DFT results

MgCd6SeTe6 in Cm, In atom occupying a Cd lattice site (In_Cd) (site 4 of 6), x_In = 16.7% | PBE | calculated gap between filled and empty levels: 0.000 eV
rock-salt CdO, (001) surface plane, 11.9-Å-thick slab | PBE+D3 (remark: doubtful) | density of states within about 0.2 eV of the Fermi level: 0.062 states/eV per atom
Cd2SSe in R3m, Sb atom occupying a Se lattice site (Sb_Se), site fraction 1/7 | PBE+D3 (remark: doubtful: the moment doesn't fit the electron count, so bands are partly filled on this k-mesh) | net spin moment of the cell: 0.861 μB | largest spin moment on one atom: 0.352 μB
ScGe2SbTe5 in P3m1, neutral Ge-on-Te antisite (next to 6 Ge), 36-atom cell | rev-vdW-DF2 | mean outward shift of the defect site's first shell of neighbours: -0.241 Å | largest shift of a host atom: 0.277 Å
MnP-type PdGe in Pnma, (010) surface, 8.9 Å film | PBEsol | density of states within about 0.4 eV of the Fermi level: 0.435 states/eV per atom
ScNaO2 in I41/amd, Zr atom occupying a Sc lattice site (Zr_Sc), site fraction 1/8 | PBEsol | substitution energy: 1.53 eV
corundum-type In2O3 in R-3c, (0001) surface, 9.6 Å film | HSE06@PBE | ionization energy: 7.55 eV; vs experimental value: In2O3 (Ia-3): ionisation energy 8.15 eV
Bi5SbTe9 in Cm, sheet, 1 layer | r2SCAN+D3(BJ) | formation energy: -0.19 eV per atom
BeMgO2 in P3m1, (11-20) surface, 9.1 Å film | r2SCAN (remark: doubtful: it includes the strain energy of another functional's geometry) | surface energy: 0.71 J/m²
beta-Ag2Te in P21/c, neutral Ag vacancy (8-fold site), 24-atom cell, Ag-rich | MACE-MPA-0 (machine-learned potential) | formation energy: -0.03 eV
CaBe2CS in P3m1, (11-20) surface, 6.9 Å film | PBEsol (remark: doubtful: it includes the strain energy of another functional's geometry) | surface energy: 0.77 J/m²
SnTiO4 in I-4m2, (100) surface plane, 5.8-Å-thick slab | PBE | ionization energy: 6.34 eV
Sb2AsPO8, two-dimensional crystal | r2SCAN (remark: doubtful) | hole mass (harmonic mean over directions): 0.876 m_e
GeSn2SiO8 in P3 | PBE+D3 | electron effective mass: 0.51 electron masses
SrS, (110) surface slab, slab thickness of about 8 Å | PBE | electron affinity: 1.91 eV
Si3H, neutral Si monovacancy (V_Si) (site 2 of 3) in a sheet, 32-site supercell, μ_Si at the Si-rich limit | PBE+D3 (remark: doubtful: it includes the strain energy of another functional's geometry) | formation energy: 2.79 eV
Ge3Si3N8 in R3, neutral N monovacancy (V_N) (next to 1 Ge and 2 Si), 28-atom cell, μi = μi(pure element) | PBE | formation energy: 3.86 eV
NiFeMn in Pmmm | MACE-MPA-0 (machine-learned potential) | formation energy: 0.01 eV per atom
CaGeN2 in I-42d, (110) surface plane, 5.7-Å-thick slab | HSE06@PBE | ionization energy: 5.20 eV
AlInAs2 in R3m, biaxial ε∥ = -1.2% in (0001) ∥ {111}_cubic | PBE | lattice constant a: 4.156 Å | lattice constant c: 20.77 Å
GaIn3P4 in Cm, (010) surface plane, 8.1-Å-thick slab | PBEsol | electron affinity: 3.79 eV
beta-Sn3N4 in P63/m, (0001) surface plane, 3.4-Å-thick slab | PET-OMAD-S (machine-learned potential) | surface energy: 0.89 J/m²
KO3Br in R3m, (11-20) surface plane, 12.1-Å-thick slab | HSE06@PBE | ionization energy: 7.58 eV
Sc2Pt3Si2 in Pbam | r2SCAN | lattice constant a: 6.378 Å | lattice constant b: 8.687 Å | lattice constant c: 4.050 Å | density: 10.82 g/cm³ | mean distance to the nearest neighbour: 2.528 Å | shortest distance between two atoms: 2.401 Å; vs experimental value: a = 6.349, b = 8.68, c = 4.032 Å (298 K, diffraction, on the paper's own axes)
Al5PAs3Sb in Imm2, neutral As monovacancy (V_As) (site 2 of 3), periodic cell with 30 atoms | LDA (remark: doubtful) | net spin moment of the cell: 0.394 μB | largest spin moment on one atom: 0.060 μB
RuVO4 in Cmmm, (010) surface plane, 6.7-Å-thick slab | PBE | mean distance to the nearest neighbour: 1.845 Å | distance between the film's outermost nuclei: 6.524 Å | shortest distance between two atoms: 1.710 Å
MoO2Br2 in Cc, two-dimensional crystal, 1L nanosheet | rev-vdW-DF2 | formation energy: -1.50 eV per atom
tetragonal AuCsCl3 perovskite in I4/mmm | PBEsol | lattice constant a: 7.322 Å | lattice constant c: 10.83 Å; vs experimental value: a = 7.495, c = 10.88 Å (tetragonal distorted perovskite, powder X-ray diffraction)
fcc Ti, (111) surface plane, 19.0-Å-thick slab | PET-OMat-S (machine-learned potential) | surface energy: 1.57 J/m²; vs experimental value: Ti (phase not stated): mean surface energy 1.7 J/m² (high temperature, printed temperature unit doubtful)
Al6PAs5 in Cm, neutral As monovacancy (V_As) (site 3 of 5), 24-atom cell, μi = μi(pure element) | PET-MAD-S 1.6 (machine-learned potential) | formation energy: 4.12 eV
M-type TaLuO4 in C2/c, (010) surface plane, 10.9-Å-thick slab | PBE | mean distance to the nearest neighbour: 1.941 Å | distance between the film's outermost nuclei: 10.14 Å | shortest distance between two atoms: 1.870 Å
MoSeTe in P-3m1, sheet, 1 layer | HSE06@PBE (remark: doubtful) | electron affinity: 3.05 eV